First-principles data

Within r2SCAN, ClF2Li3 in #139 is found to have a formation energy of -2.8 eV/atom.
ordered Hf0.5Zr0.5S in #187 was studied in r2SCAN, where its formation energy equals -1.8 eV/atom.
Within r2SCAN+rVV10, RhVO4 in Cc (no spin) is found to have a formation energy of -1.9 eV/atom.
C14 Laves phase Tc2Th was studied in PBEsol, where its formation energy equals -0.1 eV/atom.
Within HSE06+D3, In3AsSe2S in Amm2 is found to have a formation energy of -0.5 eV/atom.
Within r2SCAN+rVV10, CsInH4 in I41/amd is found to have a formation energy of -0.2 eV/atom.
Al2HfZn in #131 was studied in r2SCAN, where its formation energy equals -0.4 eV/atom.
ScGeS3 in R-3 was studied in LDA, where its formation energy equals -1.1 eV/atom.
PdSe2Tl2 in #71 was studied in r2SCAN+rVV10, where its formation energy equals -0.4 eV/atom.
Within r2SCAN+rVV10, Na4BaP2 in R-3m is found to have a formation energy of -0.7 eV/atom.
Within r2SCAN, Ni2Y4Zn3 in #10 is found to have a formation energy of -0.4 eV/atom.
Within HSE06+D3, GaH2(NH2) in Amm2 is found to have a formation energy of -0.2 eV/atom.
Sc2InN in P63/mmc was studied in PBEsol, where its formation energy equals -1.3 eV/atom.
Within HSE06, NOP in #145 is found to have a formation energy of -1.2 eV/atom. In the lab, NOP (alloy, I-42d) shows a formation enthalpy of -371.7 kJ/mol, or -1.284 eV/atom (298 K, high-temperature solution calorimetry in sodium molybdate melt).
As3Cd4K in #166 was studied in r2SCAN, where its formation energy equals -0.4 eV/atom.
Within r2SCAN+U, Co3Li4O9Ti2 in #12 is found to have a formation energy of -2.3 eV/atom.
BaCuTeF in P21/m was studied in r2SCAN, where its formation energy equals -2.1 eV/atom.
Within r2SCAN+rVV10, H6Na2NiTi in #123 is found to have a formation energy of -0.2 eV/atom.
ClO5ScTe2 in #2 was studied in r2SCAN+rVV10, where its formation energy equals -1.8 eV/atom.
Within r2SCAN+rVV10, ordered TlI1.5Br0.5 in #12 is found to have a formation energy of -0.5 eV/atom.
BaSn3Te2S2 in Pm was studied in r2SCAN, where its formation energy equals -0.8 eV/atom.
Within r2SCAN, K3SbS3 in R3m is found to have a formation energy of -1.1 eV/atom.
Bi2LuO6Sc in #146 was studied in r2SCAN+D4, where its formation energy equals -2.6 eV/atom.
CsRbLi2O2 in Immm was studied in r2SCAN, where its formation energy equals -1.4 eV/atom.
Within r2SCAN, IO4Sb2Y in #123 is found to have a formation energy of -2.1 eV/atom.
Within r2SCAN, GeO6PbTe in #149 is found to have a formation energy of -1.4 eV/atom.
Tc2Ir3Pt in Amm2 was studied in r2SCAN, where its formation energy equals -0.2 eV/atom.
Within r2SCAN+rVV10, CsSbSn in #62 is found to have a formation energy of -0.4 eV/atom.
Within r2SCAN, Cl2Li5PSe4 in #38 is found to have a formation energy of -1.3 eV/atom.
Within r2SCAN, CoB in Pnma is found to have a formation energy of -0.3 eV/atom.
Within r2SCAN, CsKLa2O4 in Pm is found to have a formation energy of -2.8 eV/atom.
Within rev-vdW-DF2, PbCl2-type Cl2Sn is found to have a formation energy of -1.2 eV/atom. Experimentally, it has a formation enthalpy of -325.1 kJ/mol (298 K, tabulated standard enthalpy of formation).